HSE06 gives CsMn4AsSe3 in Amm2 a largest atomic moment of 4.29 μB, a magnetisation of 0.00 T and a lead of parallel spins over the best other order of -279 meV per magnetic atom.
r²SCAN gives MnTlAs in P4/nmm a largest atomic moment of 3.89 μB, a magnetisation of 0.00 T, a size of the spin polarisation at Fermi level of 0.0 % and a lead of parallel spins over the best other order of -362 meV per magnetic atom.
r²SCAN predicts that triple perovskite barium cobalt niobate has a largest atomic moment of 2.60 μB, a magnetisation of 0.00 T and a lead of parallel spins over the best other order of -1 meV per magnetic atom. Measurements on Ba3CoNb2O9 (P-3m1) find an ordered moment of 0.97 μB (for Co, 0.24 K, neutron powder diffraction) and a saturation moment per atom of 0.1 μB (powder, in a saturating field, 0.5 K, SQUID magnetometry).
r²SCAN gives LaFeSbO6 in P1 a largest atomic moment of 3.13 μB, a magnetisation of 0.00 T and a lead of parallel spins over the best other order of -1 meV per magnetic atom.
r²SCAN+rVV10 predicts that FeHf4I4 in Ibam has a largest atomic moment of 1.96 μB, a magnetisation of 0.00 T, a size of the spin polarisation at Fermi level of 0.0 % and a lead of parallel spins over the best other order of -37 meV per magnetic atom.
PBE gives Fe2BeB2 in P4/mbm a largest atomic moment of 1.01 μB, a magnetisation of 0.60 T, a size of the spin polarisation at Fermi level of 91 % and a lead of parallel spins over the best other order of 32 meV per magnetic atom.
r²SCAN predicts that Zr2VGa3 in P63/mmc has a largest atomic moment of 2.06 μB, a magnetisation of 0.23 T, a size of the spin polarisation at Fermi level of 43 % and a lead of parallel spins over the best other order of 159 meV per magnetic atom.
r²SCAN+U predicts that LiFeTiO4 in Cm (remark: the magnetic order is undecided) has a largest atomic moment of 3.93 μB and a lead of parallel spins over the best other order of -80 meV per magnetic atom.
r²SCAN+rVV10 gives MgFe2O4 (magnesium ferrite) in Cmcm a largest atomic moment of 3.76 μB, a magnetisation of 0.00 T and a lead of parallel spins over the best other order of -163 meV per magnetic atom. As measured, MgFe2O4 (spinel, Fd-3m) has an ordered moment of 2.48 μB (for Fe, Fe3+ on octahedral B site, 14 mol% Mg on A sites, neutron diffraction) and a saturation magnetisation of 0.14 T (293 K).
r²SCAN predicts that Cs7FeO2 in P3 has a largest atomic moment of 3.54 μB, a magnetisation of 0.00 T and a size of the spin polarisation at Fermi level of 8 %.
r²SCAN+U predicts that K2NiMnF6 in I4/mmm has a largest atomic moment of 4.20 μB, a magnetisation of 0.00 T and a lead of parallel spins over the best other order of -59 meV per magnetic atom.
r²SCAN predicts that ScCo3C in Pm-3m has a largest atomic moment of 1.24 μB, a magnetisation of 0.66 T, a size of the spin polarisation at Fermi level of 28 % and a lead of parallel spins over the best other order of 20 meV per magnetic atom.